Calculations on Mg7Zn in P-6m2 with HISS (remark: doubtful) yield a density of electronic states g(E) within roughly 0.4 eV on either side of the Fermi level of 0.268 states/eV per atom.

Calculations on Fe5PtPd4 in P4/mmm with PBEsol yield a lowest zone-center optical phonon frequency (negative if imaginary) of 51.95 cm-1.

With HSE06, we obtain for TiNi7 in Fm-3m a density of electronic states g(E) within roughly 0.4 eV on either side of the Fermi level of 0.436 states/eV per atom, a spin polarization near the Fermi level of -36.85 % and a max. atomic spin moment m_s of 1.283 μB.

With vdW-DF-cx, we obtain for a boron-on-oxygen substitution in pyrite-type MgO2 (x_B = 12.5%) (remark: doubtful) a calculated largest energy gap near the Fermi level of 0.746 eV. Experimentally, MgO2 (Pa-3) has an optical gap of 4.41 eV (nanostructure, UV-Vis absorption).

With optB88-vdW, we obtain for a tin-on-indium substitution in D019 Ti3In in P6_3/mmc (site fraction 1/6) (remark: doubtful: it includes the strain energy of another functional's geometry) an energy of substitution of -0.7 eV.

Calculations on Ga7Al7O12F2 in P-1 (closely spaced dopants) with r2SCAN+SOC (remark: doubtful: it includes the strain energy of another functional's geometry) yield an E_int of the pair (< 0 for attraction) of -0.125 eV.

With HSE06, we obtain for Cu2Sb-type MnAlGe a density of electronic states g(E) within roughly 0.4 eV on either side of the Fermi level of 0.308 states/eV per atom, a spin polarization near the Fermi level of -34.20 % and a max. atomic spin moment m_s of 3.508 μB. As measured, it has an ordered moment of 1.7 μB (Cu2Sb type, for Mn, M(I) site).

Calculations on SrPdSe2 in Cmcm with PBEsol+DMFT yield a calculated electronic band gap of 0.6 eV.